Ti(NO3)4 (P21/c): calculated and measured properties

### Density
| source | value | notes |
|---|---|---|
| expt. | 2.16 g/cm³ | - |
| HSE06+D3 | 2.18 g/cm³ | calculated |
| r²SCAN+rVV10 | 2.37 g/cm³ | calculated |

### Volume
| source | value | notes |
|---|---|---|
| expt. | 13.18 Å³/atom | diffraction |
| r²SCAN+rVV10 | 12.19 Å³/atom | calculated |
| HSE06+D3 | 13.28 Å³/atom | calculated |